Computed values

We ran HSE06+D3 on CTe2 (Pbcn) and found that its theoretical E_gap is 1.58 eV.
We ran r2SCAN on Au2In3Sb2 (Fmm2) (constrained to the Au2In3Bi2 lattice) and found that its electronic density of states near the Fermi level (within about 0.2 eV) is 0.431 states/eV per atom.
When Ba2Sr4N3H3 (C2/m) (biaxial ε_∥ = +1.5%, (010) plane) is calculated with HSE03, the electron band mass is 0.60 m_0.
When PbTiGeO5 (C2/c) (pressure: 4 GPa) is calculated with r2SCAN (remark: doubtful: two programs disagree under PBEsol), the minimum first-shell distance around O is 1.755 Å.
When anti-CdI2-type Ta2C is calculated with r2SCAN, the lowest zone-center optical phonon frequency (negative if imaginary) is 123.8 cm^-1.
We ran r2SCAN on In2GaPBi2 (I-4m2) and found that its elastic modulus C33 is 68.64 GPa, its elastic modulus C44 is 29.75 GPa, its VRH Poisson's ratio is 0.286, its polycrystalline longitudinal sound velocity is 3.453 km/s, its S-wave velocity of the polycrystalline material is 1.892 km/s and its elastic-constant Debye temperature T_D is 198.3 K.
When IrPt2PdSi4 (Pm) is calculated with PBEsol, the electronic density of states near the Fermi level (within about 0.2 eV) is 0.231 states/eV per atom, the G_VRH is 83.83 GPa, the Young's modulus (Voigt–Reuss–Hill average) is 221.1 GPa, the VRH Poisson's ratio is 0.319, the polycrystalline longitudinal sound velocity is 5.258 km/s and the S-wave velocity of the polycrystalline material is 2.712 km/s.
We ran SOGGA on Sn2PtTe6 (P-3m1) (biaxial ε_∥ = -2.4%, (10-10) plane) and found that its electronic density of states near the Fermi level (within about 0.2 eV) is 0.439 states/eV per atom.
We ran LDA on LaCo (P63/mmc) (biaxial ε_∥ = -1%, (0001) plane) (remark: doubtful: the run may have ended in a false, metastable or unconverged electronic or spin state) and found that its total magnetic moment per atom is 0.00 μ_B/atom.
When nitronium nitrate (N2O5) (P63/mmc) (at 2 GPa) is calculated with r2SCAN+D4 (remark: doubtful), the hole effective mass (harmonic mean over directions) is 2.890 m_0.
When Ir3Ni3Cd2 (Pmmm) is calculated with PBEsol, the polycrystalline longitudinal sound velocity is 4.609 km/s, the S-wave velocity of the polycrystalline material is 2.166 km/s and the elastic-constant Debye temperature T_D is 302.4 K.
We ran LDA on Cs2NbVS4 (P-6m2) and found that its volume is 20.4 Å³/atom.
We ran PBEsol on RaSb2O6 (P-31m) and found that its electron band mass is 0.38 m_0.
We ran r2SCAN on MnCoPd2Ni8 (P-1) (biaxial ε_∥ = +2.4%, (001) plane) and found that its volume is 12.0 Å³/atom.
We ran optB88-vdW on UPtGa5 (P4/mmm) (remark: not the ground state; doubtful) and found that its total magnetic moment per atom is 0.12 μ_B/atom.
We ran r2SCAN+D3(BJ) on C8H9NOS (P-1) (at 1.5 GPa) (remark: doubtful) and found that its electron band mass is 4.06 m_0.
We ran MACE-MPA-0 (machine-learned potential) on TaPt3 (I4/mmm) and found that its elastic modulus C44 is 130.2 GPa, its VRH Poisson's ratio is 0.335, its polycrystalline longitudinal sound velocity is 4.622 km/s, its S-wave velocity of the polycrystalline material is 2.301 km/s and its elastic-constant Debye temperature T_D is 305.9 K.
We ran GW (G₀W₀@r2SCAN) on ZrTeSe4 (C2/m) ((100) biaxial strain, ε_∥ = +3%, ε_⊥ = 0) and found that its theoretical smallest valence-to-conduction band gap at the same k-point is 0.996 eV.
We ran PET-MAD-S 1.6 (machine-learned potential) on CdS (R3m) (at 6 GPa) and found that its volume is 23.3 Å³/atom. When CdS (F-43m) at ambient pressure is measured, the volume is 24.81 Å³/atom (diffraction).
When AgBi2S3Cl (P21/m) (+2% biaxial strain in the (001) plane, other dimensions held) is calculated with PBE0@PBE, the theoretical smallest valence-to-conduction band gap at the same k-point is 2.554 eV.
When MnTiF6 (P-1) (biaxial ε_∥ = -3%, (010) plane) is calculated with HSE12s (remark: doubtful), the hole effective mass (harmonic mean over directions) is 2.057 m_0.
When Ta3Nb4 (I4/mmm) is calculated with MACE-MPA-0 (machine-learned potential), the lowest zone-center optical phonon frequency (negative if imaginary) is 33.88 cm^-1.
We ran MS0 on Cs2KRbS6 (Cm) and found that its formation energy per atom is -0.96 eV atom⁻¹.
We ran HSE06 on HfVO4 (C2/m) and found that its formation energy per atom is -3.19 eV atom⁻¹.
We ran PBEsol+DMFT on Co2Cu3Ni3 (Pm) and found that its largest long-lived d-shell local moment in the paramagnetic state is 1.269 μ_B, its largest instantaneous d-shell moment m_inst is 1.722 μ_B and its quasiparticle mass renormalization is 2.937.
When Co3Ni3Ge2Si4 (Pm) (pressure: 4 GPa) is calculated with PBEsol (remark: doubtful: the average over energy may be far from the value at the Fermi level itself, and can even change the other way), the electronic density of states near the Fermi level (within about 0.4 eV) is 0.530 states/eV per atom.
When Cs2MoBr5I (I4mm) (biaxial ε_∥ = -2.25%, (001) plane) is calculated with MACE-MPA-0 (machine-learned potential), the volume is 38.0 Å³/atom.
We ran PET-OMat-S (machine-learned potential) on Sm2FeGe4 (Amm2) and found that its volume is 20.3 Å³/atom.
When tetragonal SrSnO3 (I4/mcm) is calculated with rMS-RPBEl, the onset energy of strong light absorption (abs. coeff. 10/μm) is 3.814 eV, the reflectance R at λ = 589 nm is 12.52 %, the n(589 nm) is 2.095, the imaginary refractive index (589 nm) is 0.000, the n(193 nm) is 2.452 and the imaginary refractive index (193 nm) is 0.432.
We ran AM05 on Sb9Se4S2 (P-1) (remark: doubtful: it includes the strain energy of another functional's geometry) and found that its formation energy per atom is -0.12 eV atom⁻¹.
We ran MACE-MPA-0 (machine-learned potential) on Ba4Ti3O10 (I4/mmm) and found that its volume is 14.2 Å³/atom.
We ran MACE-MPA-0 (machine-learned potential) on Mg4Sn4TeSSe6 (Cm) and found that its formation energy per atom is -0.78 eV atom⁻¹.